Formula, Symmetry, Theory, Remark, Magnetic moment [Bohr magnetons per atom], observed
Fe2MnSi, #225, revTPSS, in its own antiferromagnetic order, 0.00, saturation moment per atom 0.44 μB (L2_1)
orthopyroxene-type manganese metagermanate, -, RPBE, in its own antiferromagnetic order, 0.00, -
EuCdGeSe4, #40, HSE06+D3, in its own antiferromagnetic order, 0.00, -
CuAl2-type dimanganese boride, -, vdW-DF3-opt2, in its own antiferromagnetic order, 0.00, -
gadolinium mononitride, #225, PBE, -, 3.50, saturation moment per atom 3.3 μB (0 K)
L21 Co2MnSi, -, vdW-DF2, -, 1.25, "saturation moment per atom 1.25 μB (Heusler L2_1, low temperature magnetometry)"
europium, #229, AM05, in its own antiferromagnetic order, 0.00, -
perovskite NaOsO3, -, optB86b-vdW, in its own antiferromagnetic order, 0.00, -
brunogeierite (iron orthogermanate), -, BEEF-vdW, -, 1.14, -
Co2Si, Pnma, revPBE, -, 0.26, -
Sc5Sn3, #193, RPBE, -, 0.00, -
cubic Laves phase LaRu2, -, B3LYP, -, 0.08, -
Pb2MnO4, #114, r2SCANh, in its own antiferromagnetic order, 0.00, -
cubic perovskite thallium manganese chloride, -, revPBE, in its own antiferromagnetic order, 0.00, -
cubic Laves phase HfCo2, -, MS2, -, 0.60, -
penroseite (nickel diselenide), -, vdW-DF2, in its own antiferromagnetic order, 0.00, -